DFT results

orthorhombic magnesium zinc oxide MgZn3O4 in Cmmm, No. 65, ε_[100] = -1.2%, uniaxial
functional: optB88-vdW
theoretical VBM–CBM gap: 1.52 eV
expt.: MgZn3O4 (alloy, P63mc): band gap = 3.83 eV (film, optical absorption)

monoclinic Mg2Sn2P3As in C2, No. 5, +2.25% biaxial (001) strain at constant perpendicular cell length
functional: PBEsol+D3(BJ)
theoretical VBM–CBM gap: 0.96 eV

IF3 in Cmc21, at 1 GPa
functional: r2SCAN+D3(BJ)
theoretical VBM–CBM gap: 1.90 eV

tetragonal Mg2Zn3S4Se in I-4m2, No. 119
functional: DFT (PBEsol)
theoretical VBM–CBM gap: 2.30 eV

hexagonal Li3Ru intermetallic in P63/mmc, No. 194, same cell size and shape as Mg3Ru
functional: HSE03
theoretical VBM–CBM gap: 0.00 eV

tetragonal Co2NiAl intermetallic in P4/mmm, No. 123, at p = 6 GPa
functional: r2SCAN+SOC
theoretical VBM–CBM gap: 0.00 eV

monoclinic Cu2In intermetallic in C2/c, No. 15, +2.4% equibiaxial strain in (010)
functional: r2SCAN+SOC
theoretical VBM–CBM gap: 0.00 eV

gurimite (barium orthovanadate), at p = 12 GPa
functional: vdW-DF3-opt1
theoretical VBM–CBM gap: 3.89 eV
expt.: Ba3V2O8 (R-3m) at ambient pressure: band gap = 3.8 eV (powder, diffuse reflectance)

hexagonal SnGeN2 in P63/mmc, No. 194
functional: HSE06 hybrid DFT
theoretical VBM–CBM gap: 0.00 eV

HfCl2 in R3m
functional: r2SCAN+D3(BJ)
theoretical VBM–CBM gap: 1.04 eV

orthorhombic rubidium lithium bromide RbLiBr2 in Immm, No. 71, at p = 1.5 GPa
functional: HSE06 hybrid DFT
theoretical VBM–CBM gap: 5.51 eV

rhombohedral cadmium manganese zirconium oxide CdMn2ZrO6 in R3, No. 146
functional: HSE06 hybrid DFT
theoretical VBM–CBM gap: 2.09 eV